Simulation summary

DFT-PBEsol run on FePtPd2 [P3m1] finished: ρ_calc = 13.71 g cm⁻³, avg. NN distance rNN = 2.624 angstrom, length of lattice vector a = 2.711 angstrom, c-axis length = 8.824 angstrom, avg. NN distance at the Pt site (12 neighbors) = 2.715 angstrom
HSE06+D3(BJ) run on C12H14Cl4N4O2Pt [P-1] (remark: doubtful) finished: harmonic average of the effective mass of holes over crystal directions = 4.796 mₑ
DFT-PBEsol run on GdSc2ZnN [P4/mmm], at 5 gigapascals finished: ΔV/V0 = -4.460 %
DFT (r2SCAN) run on Co6Mg3Al2Si [Immm], at 4.5 gigapascals finished: theoretical band gap Eg = 0.00 eV
PET-OMat-S (machine-learned potential) run on lacunar spinel Ti4GaS8 finished: formation energy per atom = -1.25 eV atom⁻¹
SevenNet-l3i5 (machine-learned potential) run on ScZrNi4Al2 [P-6m2] finished: cell volume per atom = 14.7 Å³ per atom
DFT (r2SCAN) run on MgBePb4S6 [Cm] finished: cell volume per atom = 25.7 Å³ per atom
hybrid DFT (HSE06) run on M-type LuTaO4 [C2/c], +1% equibiaxial strain in (001), other strain components zero finished: theoretical band gap Eg = 5.71 eV
GFN1-xTB (tight binding) run on WPd8 [I4/mmm] finished: cell volume per atom = 15.7 Å³ per atom
WC run on WC [P63/mmc] (remark: doubtful) finished: mean Fermi speed = 3.544 10⁵ m/s
hybrid DFT (HSE06) run on TiTaPt2AlCu3 [Pmm2], biaxially strained by -3% in the (001) plane finished: theoretical band gap Eg = 0.00 eV
PET-MAD-S 1.6 (machine-learned potential) run on Sn3SeTe2 [I4/mmm] finished: cell volume per atom = 30.9 Å³ per atom
MACE-MPA-0 (machine-learned potential) run on Hf3Co2Ru2Si5 [Pmm2] (remark: without LO-TO splitting) finished: top zone-centre optical mode = 487 cm-1
MACE-MPA-0 (machine-learned potential) run on CdGa4Sb4S [R3m], +1.6% [11-20] uniaxial strain finished: strain energy = 1.388 meV/atom, uniaxial tensile stress (negative in compression) = 0.950 GPa
BEEF-vdW run on Sc4ZrCd5 [P4/mmm] finished: cell volume per atom = 22.5 Å³ per atom
DFT-PBEsol run on Hf2N2O [C2/m], -1% biaxial strain in the (001) plane finished: theoretical minimum direct band gap = 2.138 eV
vdW-DF-cx run on Na2HgMnCl6 [R3] finished: maximum local spin moment = 4.525 Bohr magnetons
hybrid DFT (HSE06) run on Fe2Co5Ni5 [C2/m], biaxially strained by -0.5% in the (010) plane finished: theoretical band gap Eg = 0.00 eV
DFT-PBEsol run on K4Na2SbBi [P-6m2] (remark: doubtful: the gap is so narrow that the bands may be inverted) finished: electron effective mass = 0.07 mₑ
MACE-MPA-0 (machine-learned potential) run on AgAuGa2Se8 [P-1] finished: bulk modulus K = 34 GPa
DFT-PBEsol run on La8Au2Ag [C2/m] finished: formation energy per atom = -0.33 eV atom⁻¹
DFT (r2SCAN) run on Zr5Te4 [I4/m], biaxially strained by +0.8% in the (001) plane finished: lattice strain perpendicular to the (001) planes = -0.633 %
PBEsol+SOC run on USn [Pm-3m] finished: net spin moment = 1.44 Bohr magnetons per atom
hybrid DFT (HSE06) run on CaTl2Se2O8 [R-3m] (remark: doubtful) finished: electron effective mass = 1.13 mₑ
PET-MAD-S 1.6+D3(BJ) (machine-learned potential) run on CO2 [Pbcn] (remark: without LO-TO splitting) finished: top zone-centre optical mode = 2316 cm-1; vs measured: CO2 (alpha-CO2 (cubic), Pa-3): highest zone-centre phonon 2344 cm⁻¹ (film, 65 K, infrared transmission spectroscopy)
DFT-PBEsol run on MoAu5 [P2/m] finished: transverse elastic wave velocity in the polycrystal = 1.462 km/s, Debye characteristic temperature from elastic data = 192.1 K
SevenNet-0 (machine-learned potential) run on CdSbSe2I [C2/m] finished: lowest q = 0 optical phonon frequency ν_opt (minus sign if imaginary) = -30.86 cm-1
DFT-PBEsol run on Cd2CoPtN [P4/mmm] finished: lowest q = 0 optical phonon frequency ν_opt (minus sign if imaginary) = -51.35 cm-1
rVV10 run on C5H5NO3S [P21/c], at 1.5 gigapascals finished: electron effective mass = 1.98 mₑ
DFT (r2SCAN) run on TaCoNi2 [Amm2] finished: formation energy per atom = -0.26 eV atom⁻¹
r2SCAN+D3(BJ) run on Cu2Te [C2/m] finished: length of lattice vector a = 7.785 angstrom, b-axis lattice constant = 3.878 angstrom, c-axis length = 7.409 angstrom, ρ_calc = 7.665 g cm⁻³, avg. NN distance rNN = 2.515 angstrom, conventional unit cell angle β = 99.41 degrees; vs measured: Cu2Te (phase not stated): density 7.27 g/cm³
WC run on Sr2AsI [R-3m] finished: theoretical band gap Eg = 1.49 eV